DFT results

compound & symmetry & method & result & observed \\
\hline
CsK$_2$RbN$_2$O$_{16}$Br$_2$ & C222, orthorhombic & GGA-PBE & density 2.840 g cm⁻³; mean distance to the closest neighbouring atom 1.761 Å; a-axis lattice constant 7.780 Å; unit cell dimension b 14.08 Å; c-axis length 7.907 Å; mean interatomic distance between cesium and its 12 nearest neighbouring atoms 3.258 Å & - \\
BNbS$_4$ & I4$_1$/amd, tetragonal & GGA-PBEsol & density 3.769 g cm⁻³; mean distance to the closest neighbouring atom 2.009 Å; a-axis lattice constant 7.705 Å; c-axis length 6.885 Å; average S nearest-neighbor distance 1.911 Å & - \\
MgHfO$_3$ & R3c, rhombohedral & GGA-PBE & density 7.196 g cm⁻³; a-axis lattice constant 5.294 Å; c-axis length 14.30 Å; mean interatomic distance between magnesium and its 3 nearest neighbouring atoms 2.065 Å & - \\
Lu$_2$TaNbO$_8$ & P2, monoclinic & r²SCAN & density 8.758 g cm⁻³; mean distance to the closest neighbouring atom 1.967 Å; a-axis lattice constant 5.065 Å; unit cell dimension b 5.385 Å; c-axis length 5.253 Å; conventional unit cell angle β 95.86 degrees & - \\
InAlS$_3$ & R32, rhombohedral & GGA-PBE & density 3.927 g cm⁻³; mean distance to the closest neighbouring atom 2.473 Å; a-axis lattice constant 6.387 Å; c-axis length 17.09 Å; mean interatomic distance between aluminum and its 6 nearest neighbouring atoms 2.459 Å & - \\
Bi$_2$Sb$_2$STe$_4$Se & Cm, monoclinic & PBE+D3(BJ) & density 7.078 g cm⁻³; mean distance to the closest neighbouring atom 2.950 Å; a-axis lattice constant 19.62 Å; unit cell dimension b 4.229 Å; c-axis length 7.315 Å; conventional unit cell angle β 97.40 degrees & - \\
W$_2$MoGe$_6$ & C222, orthorhombic & GGA-PBE & density 10.73 g cm⁻³; mean distance to the closest neighbouring atom 2.666 Å; a-axis lattice constant 4.849 Å; unit cell dimension b 8.420 Å; c-axis length 6.816 Å; mean interatomic distance between germanium and its 10 nearest neighbouring atoms 2.750 Å & - \\
Si6CSn3Ge2 & Cm & GGA-PBE & density 4.491 g cm⁻³; mean distance to the closest neighbouring atom 2.321 Å; a-axis lattice constant 17.45 Å; unit cell dimension b 3.198 Å; c-axis length 9.119 Å; conventional unit cell angle β 97.83 degrees & - \\
Ge$_3$ZnO$_4$ & Pmm2, orthorhombic & rVV10 & density 4.607 g cm⁻³; mean distance to the closest neighbouring atom 2.002 Å; a-axis lattice constant 4.099 Å; unit cell dimension b 6.694 Å; c-axis length 4.561 Å; mean interatomic distance between germanium and its 4 nearest neighbouring atoms 2.120 Å & - \\
YSc$_2$Al$_3$N$_6$ & P2/m, monoclinic & GGA-PBEsol & density 4.415 g cm⁻³; mean distance to the closest neighbouring atom 2.056 Å; a-axis lattice constant 5.478 Å; unit cell dimension b 3.082 Å; c-axis length 7.661 Å; conventional unit cell angle β 90.95 degrees & - \\
ScAl$_4$InN$_6$ & Cm, monoclinic & GGA-PBE & density 4.946 g cm⁻³; mean distance to the closest neighbouring atom 2.075 Å; a-axis lattice constant 15.71 Å; unit cell dimension b 3.026 Å; c-axis length 5.270 Å; conventional unit cell angle β 109.5 degrees & - \\
Sn$_3$PbGe$_4$Si$_4$ & Cm, monoclinic & r²SCAN & density 5.167 g cm⁻³; mean distance to the closest neighbouring atom 2.473 Å; a-axis lattice constant 13.82 Å; unit cell dimension b 4.179 Å; c-axis length 11.89 Å; conventional unit cell angle β 115.3 degrees & - \\
In$_2$Ga$_2$AlAs$_4$P & Cm, monoclinic & GGA-PBEsol & density 4.982 g cm⁻³; mean distance to the closest neighbouring atom 2.457 Å; a-axis lattice constant 13.56 Å; unit cell dimension b 4.085 Å; c-axis length 10.04 Å; conventional unit cell angle β 119.5 degrees & - \\
BiAsSb$_2$S$_6$ & Cm, monoclinic & r²SCAN+D3(BJ) & density 4.803 g cm⁻³; mean distance to the closest neighbouring atom 2.455 Å; a-axis lattice constant 14.42 Å; unit cell dimension b 3.749 Å; c-axis length 9.255 Å; conventional unit cell angle β 95.81 degrees & - \\
MgCdGe2P4 & I-4 & GGA-PBEsol & density 3.825 g cm⁻³; mean distance to the closest neighbouring atom 2.383 Å; a-axis lattice constant 5.736 Å; c-axis length 10.71 Å; mean interatomic distance between magnesium and its 4 nearest neighbouring atoms 2.523 Å; mean interatomic distance between cadmium and its 4 nearest neighbouring atoms 2.550 Å & - \\
Ag$_2$AlInCl$_8$ & P$\bar{1}$, triclinic & PBE+D3(BJ) & density 3.723 g cm⁻³; mean distance to the closest neighbouring atom 2.438 Å; a-axis lattice constant 6.144 Å; unit cell dimension b 7.353 Å; c-axis length 7.724 Å; mean interatomic distance between aluminum and its 6 nearest neighbouring atoms 2.360 Å & - \\
NiRu$_2$Al$_3$ & P$\bar{3}$m1, trigonal & GGA-PBE & density 7.256 g cm⁻³; mean distance to the closest neighbouring atom 2.541 Å; a-axis lattice constant 4.200 Å; c-axis length 5.119 Å; mean interatomic distance between ruthenium and its 8 nearest neighbouring atoms 2.567 Å; mean interatomic distance between nickel and its 8 nearest neighbouring atoms 2.571 Å & - \\
In$_2$AlGaO$_6$ & R3, rhombohedral & GGA-PBE & density 6.226 g cm⁻³; mean distance to the closest neighbouring atom 1.996 Å; a-axis lattice constant 5.290 Å; c-axis length 13.94 Å; mean interatomic distance between gallium and its 6 nearest neighbouring atoms 2.063 Å; mean interatomic distance between aluminum and its 6 nearest neighbouring atoms 1.966 Å & - \\
CsKZnS2O6 & R3m & GGA-PBEsol & density 3.936 g cm⁻³; mean distance to the closest neighbouring atom 1.856 Å; a-axis lattice constant 5.358 Å; c-axis length 20.24 Å; mean interatomic distance between cesium and its 16 nearest neighbouring atoms 3.291 Å; mean interatomic distance between potassium and its 16 nearest neighbouring atoms 3.235 Å & - \\
NbAsO$_5$ & P4/nmm, tetragonal & GGA-PBE & density 4.332 g cm⁻³; mean distance to the closest neighbouring atom 1.724 Å; a-axis lattice constant 6.767 Å; c-axis length 4.149 Å & - \\
Li3Cd & Pm-3m & GGA-PBE & density 2.973 g cm⁻³; mean distance to the closest neighbouring atom 2.974 Å; a-axis lattice constant 4.206 Å; mean interatomic distance between lithium and its 12 nearest neighbouring atoms 2.974 Å; mean interatomic distance between cadmium and its 12 nearest neighbouring atoms 2.974 Å & - \\
NiRh$_3$Cu$_2$Al$_2$ & Fmm2, orthorhombic & GGA-PBEsol & density 8.973 g cm⁻³; mean distance to the closest neighbouring atom 2.557 Å; a-axis lattice constant 5.342 Å; unit cell dimension b 7.318 Å; c-axis length 10.38 Å; mean interatomic distance between nickel and its 12 nearest neighbouring atoms 2.617 Å & - \\
ZnCdSSe & Pm, monoclinic & GGA-PBE & density 4.848 g cm⁻³; mean distance to the closest neighbouring atom 2.457 Å; a-axis lattice constant 7.169 Å; unit cell dimension b 4.099 Å; c-axis length 7.178 Å; conventional unit cell angle β 110.3 degrees & - \\
perovskite NaSbO$_3$ & - & GGA-PBE & density 5.414 g cm⁻³; mean distance to the closest neighbouring atom 2.071 Å; a-axis lattice constant 5.540 Å; unit cell dimension b 7.795 Å; c-axis length 5.476 Å; mean interatomic distance between antimony and its 6 nearest neighbouring atoms 2.014 Å & a = 5.438, b = 7.662, c = 5.382 Å (diffraction, on the paper's own axes); NaSbO3 (R-3): density = 4.8 g/cm³ (powder, commercial grade, about 95% pure) \\